When ScB2 (P6/mmm) is measured, the formation enthalpy is -307 kJ/mol, or -1.061 eV/atom (AlB2 type, solution calorimetry). With r2SCAN, we obtain for AlB2-type ScB₂ [P6/mmm, #191] an E_f of -0.90 eV/atom. Calculations on PaS [Fm3̄m, #225] with PBEsol yield a ρ_calc of 10.83 g cm⁻³ and a total DOS at the Fermi energy of 1.97 per eV per atom. With HSE06, we obtain for K₂PtBr₄ [P4/mmm, #123] a calculated energy band gap of 2.75 eV. With r²SCAN, from the optical spectrum, we obtain for BiPdTe [P2₁3, #198] a Drude plasma frequency of 3.44 eV. Calculations on Li₂Zr(CN₂)₃ [R3̄c, #167] with r²SCAN+D4 yield a ρ_calc of 2.73 g cm⁻³ and an E_hull (compound itself excluded from the hull) of -3 meV per atom. As measured, Li3NbO4 (C2/m) has a volume of 9.39 Å³/atom (20 K, diffraction). Calculations on Li₃NbO₄ [P2₁/m, #11] with r²SCAN+rVV10 yield a cell volume per atom of 9.4 Å³/atom. With r2SCAN, we obtain for Ge₂SCl₂ [Cmcm, #63] a ρ_calc of 2.75 g cm⁻³, an E_hull (compound itself excluded from the hull) of 28 meV per atom and a cohesive energy of 3.30 eV/atom. Experimentally, CrF3 (R-3c) has a density of 3.8 g/cm³ (288 to 298 K) and a cohesive energy of 4.35 eV per atom (heats of formation). Calculations on CrF3 [R-3c] with r²SCAN+rVV10 yield a ρ_calc of 4.01 g cm⁻³ and a cohesive energy of 4.73 eV/atom.